Calculated properties

At the DFT (r2SCAN) level, Ba(NH3)2(BH4)2 (Pnc2) shows a refractive index na (E ∥ a) of 1.573, a refractive index for polarisation parallel to the b-axis of 1.582 and a nc of 1.581.
According to r2SCAN and r2SCAN+rVV10, SnGe2Se3 (P3m1) has a static dielectric constant ε0 of 90.
At the r2SCAN with spin–orbit coupling level, holes in BiTaO4 (Pnna) shows a Seebeck coefficient at 300 K and a carrier concentration of 1e+18 cm⁻³ of 663 uV/K, a Seebeck coefficient at 300 K and a carrier concentration of 1e+19 cm⁻³ of 466 uV/K, a Seebeck coefficient at 300 K and a carrier concentration of 1e+20 cm⁻³ of 275 uV/K and a Seebeck coefficient at 300 K and a carrier concentration of 1e+21 cm⁻³ of 116 uV/K.
At the DFT (r2SCAN) level, CsZnBP2O8 (P-1) shows a high-frequency dielectric constant ε∞ of 2.46, a lattice contribution to the static dielectric constant of 3.75, a refractive index of 1.57, a double refraction of 0.017, a R (below Eg) of 0.049 and an electronic polarizability volume of 14.7 Å³ per formula unit.
According to HSE06 with spin–orbit coupling, electrons in ScWN3 (R3c) has a Seebeck coefficient at 300 K and a carrier concentration of 1e+18 cm⁻³ of -534 uV/K, a Seebeck coefficient at 300 K and a carrier concentration of 1e+19 cm⁻³ of -338 uV/K, a Seebeck coefficient at 300 K and a carrier concentration of 1e+20 cm⁻³ of -155 uV/K and a Seebeck coefficient at 300 K and a carrier concentration of 1e+21 cm⁻³ of -54 uV/K.
At the DFT (r2SCAN) level, Ag2SiS3 (Cc) shows a refractive index for light polarized at θ = 78° from z and φ = 180° from x of 2.443, a refractive index for light polarized at θ = 12° from z and φ = 0° from x of 2.501 and a refractive index for polarisation parallel to the b-axis of 2.541.
According to HSE06 with spin–orbit coupling, electrons in C (R-3m) has a maximum S²σ/τ at 300 K of 7.3 ×10¹⁰ W/(m K² s), a maximum S²σ/τ at 600 K of 13 ×10¹⁰ W/(m K² s) and a maximum S²σ/τ at 900 K of 23 ×10¹⁰ W/(m K² s).
According to r2SCAN+rVV10, C6H8MnO4S2 (P21212) has a Mn phonon band center of 184 cm⁻¹, a H phonon band center of 1666 cm⁻¹, a C phonon band center of 830 cm⁻¹, an O phonon band center of 493 cm⁻¹ and a S phonon band center of 306 cm⁻¹.
According to DFT (r2SCAN), ZnSiAs2 (R3m) (temperature: 300 K) (remark: metallic, and in good metals electrons carry most of the heat; the lattice part leaves out scattering by electrons, so may be too high) has a lattice thermal conductivity along the a axis of 19 W/mK, a κph ∥ b of 19 W/mK and a lattice thermal conductivity along the c axis of 13 W/mK. When ZnSiAs2 (I-42d) is measured, the thermal conductivity is 14 W/(m K) (300 K) and the thermal conductivity is 14 W/(m K) (300 K).
At the DFT (r2SCAN) level, RuP3 (P-1) (temperature: 300 K) shows a Λ_median of heat-carrying phonons of 150 nm, a median speed of heat-carrying phonons of 4.4 km/s and a median phonon lifetime (heat-carrying modes) of 31 ps.
According to r2SCAN+rVV10 and r2SCAN, Ge4SiS6 (Cc) has an elastic constant C44 of 6.3 GPa, an elastic constant C55 of 10.5 GPa, an elastic constant C66 of 5.2 GPa, an elastic constant C15 of -3.5 GPa, an elastic constant C25 of -0.7 GPa and an elastic constant C35 of -7.1 GPa.
According to DFT (r2SCAN), CaRhTeO6 (P312) (remark: may be too low, without LO-TO splitting) has a phonon cutoff frequency of 706 cm⁻¹.